According to r2SCAN, the zirconium copper zinc phosphide ZrCu2Zn3P4 (space group P2/m) has a B0 of 90 GPa. According to r2SCAN linear response, tetragonal RbCrF3 perovskite (transition: Néel) has a magnon band width W_mag (linear-response method) of 47 meV and a magnon velocity from linear response of 3.2 km s⁻¹. At the r2SCAN level, the cesium lithium indium bromide Cs3Li2In3Br12 (space group P-4m2) shows a theoretical density of 4.43 g cm⁻³, an energy above the convex hull of competing phases of 30 meV/atom and a cohesive energy of the solid of 2.89 eV/atom. According to PBE, the praseodymium cobalt germanide PrCo2Ge2 (space group I4/mmm) (non-spin-polarized) has a B0 of 117 GPa. According to r2SCAN, LaCr2Si2C (space group P4/mmm) (non-spin-polarized) has a theoretical density of 5.94 g cm⁻³, a cohesive energy of the solid of 5.00 eV/atom and a density of states at the Fermi level of 0.58 per eV per atom. At the r2SCAN+rVV10 level, Mn(SeO3)2 (space group P2_1/c) shows a ΔEf of -1.2 eV/atom. At the r2SCAN+U level, MnTaO3F3 (space group R3) shows a theoretical Eg^dir of 2.25 eV. According to PBE0, CsPO2F2 (space group Pnma) has a theoretical Eg^dir of 7.82 eV, a theoretical density of 3.12 g cm⁻³ and an energy above the convex hull of competing phases of -10 meV/atom. At the r2SCAN level, MnRuSb (space group P4/nmm) shows an energy above the convex hull of competing phases of -5 meV/atom and a density of states at the Fermi level of 0.28 per eV per atom. According to HSE06, Na2ZnS2 (space group I-42d) has a theoretical VBM–CBM gap of 3.5 eV. At the PBE level, Cu3Au-type HfPt3 shows a B0 of 230 GPa. At the HSE06 level, the yttrium hafnium tantalum oxide YHfTaO6 (space group Cc) shows a theoretical VBM–CBM gap of 5.8 eV. According to r2SCAN+D4, C3H3S2I (space group P-1) has a volume per atom of 17 Å³ per atom. At the r2SCAN level, the uranium tantalum nitride UTa4N4 (space group I4/m) shows a ΔEf of -1.2 eV/atom. At the r2SCAN level, YFe2AsN (space group Cmcm) shows a volume per atom of 14 Å³ per atom. At the spin-polarised G0W0@HSE06 level, VO (space group Pmmn) (start: HSE06) shows a separation between the conduction band edge and the lowest unoccupied d level in G₀W₀ starting from HSE06 of 0.35 eV. At the r2SCAN level, the strontium lanthanum scandium oxide SrLa2Sc2O7 (space group I4/mmm) shows a theoretical density of 5.52 g cm⁻³, an energy above the convex hull of competing phases of 41 meV/atom and a cohesive energy of the solid of 6.78 eV/atom. At the PBE level, SiC (space group R-3) shows a theoretical density of 2.78 g cm⁻³, an energy above the convex hull of competing phases of 281 meV/atom and a cohesive energy of the solid of 6.13 eV/atom. Experimentally, SiC (phase not stated) has a density of 3.16 g/cm³ and a cohesive energy of 6.34 eV per atom. According to r2SCAN, the zirconium nickel phosphide ZrNiP (space group P6_3/mmc) has a theoretical density of 6.80 g cm⁻³, an energy above the convex hull of competing phases of -53 meV/atom, a cohesive energy of the solid of 5.83 eV/atom and a density of states at the Fermi level of 0.56 per eV per atom. At the r2SCAN level, Cs2Pb2(CO3)2(O2) (space group C2/m) shows a volume per atom of 19 Å³ per atom. At the r2SCAN+rVV10 level, tetragonal TlInTe2 (space group I4/mcm) shows a theoretical density of 7.27 g cm⁻³, an energy above the convex hull of competing phases of -86 meV/atom and a cohesive energy of the solid of 2.98 eV/atom. At the r2SCAN level, the ytterbium beryllium germanide YbBeGe (space group P4/nmm) shows a volume per atom of 18 Å³ per atom. According to HSE06, the lutetium zinc titanium oxide Lu2ZnTiO6 (space group R3) has a theoretical Eg^dir of 5.21 eV. According to r2SCAN+rVV10, the cesium copper antimonide CsCu4Sb2 (space group R-3m) has a ΔEf of -0.2 eV/atom. According to r2SCANh, the lutetium tantalum oxide LuTaO4 (space group P2_1/m) has a volume per atom of 10 Å³ per atom. Experiment gives LuTaO4 (P2/c) a volume of 11.92 Å³/atom (diffraction). According to r2SCAN, ZrSe2S (space group P2_1/m) has a theoretical density of 4.88 g cm⁻³, an energy above the convex hull of competing phases of 38 meV/atom and a cohesive energy of the solid of 4.70 eV/atom. According to r2SCAN+D4, AgCNO (space group Cmcm) has a theoretical density of 4.21 g cm⁻³ and an energy above the convex hull of competing phases of 893 meV/atom. As measured, it has a density of 4.107 g/cm³ (orthorhombic, single crystal, X-ray density, X-ray diffraction). At the PBE level, TiTaP (space group Pnma) shows a net spin moment of 0.0 Bohr magnetons per atom. According to PBEsol+DMFT at 600 K with U = 10.3 eV, T-La2CuO4 (space group I4/mmm) (u: 10.3, double counting: following, kelvin: 600) has a relative DMFT spectral weight of the magnetic ions at the poorer gap edge (taken as 0 for no gap or a gap set by a wide band) of 44 %. According to r2SCAN+U, CaFe2O4 (space group P21/m) has a theoretical density of 4.19 g cm⁻³ and an energy above the convex hull of competing phases of 45 meV/atom. As measured, CaFe2O4 (Pnma) has a density of 4.81 g/cm³. At the PBE level, the tantalum iron phosphide TaFeP (space group Pnma) shows a volume per atom of 13 Å³ per atom. At the r2SCAN level, Pd(BF4)F (space group Cmcm) shows a theoretical density of 3.09 g cm⁻³, an energy above the convex hull of competing phases of 27 meV/atom and a cohesive energy of the solid of 4.40 eV/atom.